Computed values

Calculations on the (101) face of Rh₂SiAs (Pmn2₁, orthorhombic) (slab: large) with BEEF-vdW, on RPBE's structures yield a ΔE_ads of H* (DFT, BEEF-vdW) of -0.50 eV, a ΔE_ads of S* (DFT, BEEF-vdW) of -0.95 eV and a ΔE_H* − ΔE_S* from BEEF-vdW of 0.45 eV.
Calculations on CuMg₃₀AlO₃₂ (P4/mmm, tetragonal) with HSE06 yield a mass per unit volume of 3.73 g/cm³ and an energy relative to competing phases of 22 meV per atom.
Calculations on Sc₃Ru₂GaGe₂ (Cmcm, orthorhombic) with r2SCAN yield a mass per unit volume of 6.40 g/cm³, an energy relative to competing phases of 107 meV per atom, a cohesive energy of the solid of 5.12 eV/atom and a density of states at the Fermi level of 0.51 per eV per atom.
With DD-RSH-CAM with spin-orbit coupling, we obtain for Bi₂Si₂O₇ (Aea2, orthorhombic) a calculated DD-RSH-CAM direct–fundamental gap difference Eg,dir − Eg of 0.04 eV.
Calculations on calcite-type vanadium borate (R-3c, rhombohedral) with r2SCAN+U yield a largest local moment of 1.61 μ_B, a Js of 0.52 T and a FM stabilisation energy against the most favourable competing order of 7 meV per magnetic atom. Experimentally, VBO3 (R-3c) has a saturation moment per atom of 0.362 μB (single crystal, static magnetisation).
Calculations on lithium tellurate (P2₁/c, monoclinic) with r2SCAN+rVV10 yield a ΔEf of -1.71 eV/atom.
With RPA, on RPBE's structures, we obtain for the (101) surface of PtCd (P4/mmm) (sites: 2) an E_ads^RPA(CO) of -1.28 eV.
With the study of doping limits (r2SCAN, against HSE06's band edges), we obtain for Pr₂MgPdO₆ (P2₁/c, monoclinic) an upper limit of the Fermi level under n-type doping, measured down from the CBM of 1.09 eV and a Fermi-level limit for hole doping, measured upward from the top of the valence band of 0.95 eV.